Calculated properties

Crystal & Space group & Case & observed & Functional & Remark & Result \\
\hline
MnPd & R3̄m, rhombohedral & - & MnPd (P4/mmm): band gap 0 eV (metallic, no gap) & DFT-PBE & not the ground state & computed band gap E_g 0.00 eV \\
HfMoN₂ & P6̄m2, hexagonal & - & - & DFT-PBE & - & atomic volume 11.1 A^3/atom \\
wurtzite ZnTe & P6₃mc, hexagonal & - & volume 27.59 Å³/atom (diffraction) & PET-OMAD-S (machine-learned potential) & - & atomic volume 28.0 A^3/atom \\
La₂NiTiO₆ & P4/mmm, tetragonal & - & - & DFT-PBEsol & - & DOS within ~0.2 eV of E_F 0.188 states/eV per atom; spin polarisation of the electronic states near the Fermi level 5.97 % \\
RuCoCl₆ & - & sheet & - & AM05 & doubtful & vacuum work function 5.82 eV \\
zinc-blende CdTe & - & under biaxial strain of -2.4% in the (001) plane & unstrained CdTe (zincblende, F-43m): band gap 1.43 eV (298 K) & B3LYP & - & computed band gap E_g 1.52 eV \\
Ga₂AlN₃ & P3m1, trigonal & - & - & DFT-PBEsol & - & atomic volume 11.1 A^3/atom \\
Co₂Cu₂InGa & P6̄m2, hexagonal & - & - & AM05 & doubtful: it includes the strain energy of another functional's geometry & formation energy per atom 0.09 eV/atom \\
GeSi2C3 & P3m1 & - & - & MS2 & doubtful: it includes the strain energy of another functional's geometry & formation energy per atom 0.63 eV/atom \\
Ba₂LaSbO₆ & C2/m, monoclinic & - & - & DFT-PBEsol & - & minimum first-shell coordination distance d_min of La 2.342 Å; maximum first-shell La–neighbour separation r_max 2.347 Å \\
NaLaS₂ & I4₁/amd, tetragonal & - & - & PET-MAD-S 1.6 (machine-learned potential) & - & atomic volume 25.3 A^3/atom \\
fcc Hf & - & - & Hf (P63/mmc): Debye temperature 252 K (99.96% purity) & DFT-PBEsol & - & elastic Debye temperature θ_D 223.9 K \\